Crystal & Space group & Case & Method & Result & experimental value \\
\hline
Ni2(AsO4)F & I41/amd, no. 141 & - & PBE+U & atomic volume 13 Å3/atom & - \\
CsBe2GeAs3 & Ama2 & - & r²SCAN & bulk modulus K 59 GPa & - \\
Na2MnF5 & P-1, no. 2 & - & a learned potential, which relaxed it where DFT didn't & V (MLIP-relaxed) 13.38 Å3/atom; formation energy ΔE_f predicted by a machine-learned interatomic potential (MLIP) for its own relaxed structure -2.898 eV atom⁻¹; energy above the convex hull after relaxation with a machine-learned potential alone 34 meV per atom & - \\
TaNi & Pm-3m, no. 221 & - & r²SCAN & magnetic moment 0.4 μB per atom & - \\
Lu4Pt7Al6 & Im-3m, no. 229 & - & GGA-PBE & E_form -1.1 eV atom⁻¹ & - \\
diberyllium boride & P-62m, no. 189 & - & GGA-PBE & density ρ 2.22 g/cm³; formation energy with respect to competing phases 173 meV per atom; E_coh per atom 4.41 eV atom⁻¹; total DOS at the Fermi energy 0.12 per eV per atom & Be2B (Fm-3m): density = 1.91 g/cm³ (X-ray) \\
InVMoO7 & R-3, no. 148 & - & r²SCAN & magnetic moment 0.0 μB per atom & - \\
LaInBr4 & P2/c, no. 13 & - & optB86b-vdW & density ρ 4.61 g/cm³; formation energy with respect to competing phases 76 meV per atom & - \\
GdAgIn & P-62m & - & r²SCAN & magnetic moment 2.5 μB per atom & - \\
LaBiBr6 & R3 & - & GGA-PBE & atomic volume 45 Å3/atom & - \\
RbLi4AlO4 & C2221, no. 20 & - & r²SCAN & E_form -2.3 eV atom⁻¹ & - \\
α-tetraphosphorus tetrasulfide & C2/c, no. 15 & - & r²SCAN+D4 & E_form -0.2 eV atom⁻¹ & P4S4 (phase not stated): formation enthalpy = -170.5 kJ/mol (298 K) \\
lithium vanadyl silicate & P4/nmm, no. 129 & - & GGA-PBEsol & E_form -2.5 eV atom⁻¹ & - \\
molybdenum disilicide & F222, no. 22 & - & GGA-PBE & E_form -0.5 eV atom⁻¹ & MoSi2 (I4/mmm): formation enthalpy = -137 kJ/mol (give or take 0.016, at 298 K, by combustion calorimetry) \\
CrFe2Co2B5 & P21/m & metal: Mg, role: anode & r²SCAN & specific capacity Q for Mg at potentials ≥ 0.05 V 0 mAh/g & - \\
MgTe & Pm-3n & - & GGA-PBE & atomic volume 43 Å3/atom & MgTe (P63mc): volume = 32.42 Å³/atom (diffraction) \\